R8 silicon (space group R-3) (biaxial ε∥ = +1%, (0001) plane) was studied in PBE, where its strain normal to the (0001) plane equals -0.535 %.

Within PBEsol, TiRuNi2Si8 (space group Cmmm) (at 12 GPa) is found to have a lattice constant a of 6.819 Å, a lattice constant b of 12.90 Å, a lattice constant c of 3.609 Å, a density of 5.137 g/cm³ and a mean distance to the nearest neighbour of 2.316 Å.

α-quartz SiO2 (space group P3221) (+1% biaxial strain in the (0001) plane) was studied in GLLB-SC, where its calculated smallest direct gap equals 10.01 eV. Experimentally, unstrained SiO2 (P42/mnm) has an optical gap of 8.75 eV (single crystal, 290 K, optical absorption threshold).

Li2PbO2 (space group C2/c) was studied in PBE+rVV10L (remark: doubtful), where its hole mass (harmonic mean over directions) equals 1.508 m_e.

Within PET-OMat-S (machine-learned potential), Al6PAs2Sb3 (space group P3m1) (+2.25% biaxial strain in the (0001) plane, other dimensions held) (remark: without LO-TO splitting) is found to have a top optical phonon of 407 cm⁻¹.

TaNO (space group C2/m) was studied in PBEsol, where its calculated band gap equals 2.19 eV. In the lab, TaNO (C2/m) shows an optical gap of 2.15 eV (roughly, at an unstated temperature).

Within PET-OMat-S (machine-learned potential), SrBi2 (space group Cmcm) is found to have a volume of 34.6 Å³ per atom.

Fe2PtNi (space group P2/m) was studied in LDA, where its density of states within about 0.2 eV of the Fermi level equals 0.917 states/eV per atom, its mean Fermi velocity equals 3.052 10⁵ m/s, its spin polarisation near the Fermi level equals -49.56 % and its largest spin moment on one atom equals 2.716 μB.